First-principles data

LaMgPd2 [Fm-3m]; r²SCAN+rVV10; formation energy -0.63 eV per atom
ordered GeI0.5Cl1.5 [Cm]; r²SCAN+rVV10; formation energy -0.75 eV per atom
YPd2 [I4/mmm]; DFT-r2SCAN; formation energy -0.77 eV per atom
Ca5AsCl7 [R-3m]; DFT-r2SCAN; formation energy -2.49 eV per atom
La2MoO6 [I41/acd]; DFT-r2SCAN; formation energy -3.18 eV per atom
In2S3 [Cm]; DFT-HSE06; formation energy -0.66 eV per atom; vs experimental value: In2S3 (I41/amd): formation enthalpy -355.8 kJ/mol (298 K)
K2PbCr2O8 [R-3m]; DFT-r2SCAN; formation energy -1.99 eV per atom
ScTiTaO6 [P21/c]; DFT-r2SCAN; formation energy -3.42 eV per atom
SrPtSbH [P3m1]; DFT-r2SCAN; formation energy -0.82 eV per atom
LiV2O5F [Cm]; r²SCAN+rVV10; formation energy -2.63 eV per atom
Sb8Te3 [R-3m]; r²SCAN+rVV10; formation energy -0.06 eV per atom
ThSbTe [P4/nmm]; r²SCAN+D4; formation energy -1.23 eV per atom
CaAl [Cmcm]; DFT-r2SCAN; formation energy -0.26 eV per atom
Y3Ge2S3 [I4/mmm]; r²SCAN+rVV10; formation energy -1.82 eV per atom
B-Nb2O5; DFT-r2SCAN; formation energy -2.89 eV per atom; vs experimental value: Nb2O5 (phase not stated): formation enthalpy -1900.8 kJ/mol, or -2.8144 eV/atom (298 K)
Zr3Cd [Pm-3m]; DFT-r2SCAN; formation energy -0.08 eV per atom
Li2ReAl2 [R-3m]; DFT-PBE; formation energy -0.09 eV per atom
TiWB2 [Amm2]; DFT-r2SCAN; formation energy -0.82 eV per atom
Y2MgCd2 [I4/mmm]; DFT-PBE; formation energy -0.23 eV per atom
LiPtH2 [Pmmm]; DFT-r2SCAN; formation energy -0.32 eV per atom
Zr2SnO6 [C2/m]; r²SCAN+rVV10; formation energy -3.04 eV per atom
Zr2CAs [P63/mmc]; DFT-r2SCAN; formation energy -1.14 eV per atom
V2O5 [Pmna]; r²SCAN+rVV10; formation energy -2.47 eV per atom; vs experimental value: V2O5 (Pmmn): formation enthalpy -1550 kJ/mol (298 K, Kubaschewski thermochemical tables)
KCu3Te2 [C2/m]; DFT-r2SCAN; formation energy -0.40 eV per atom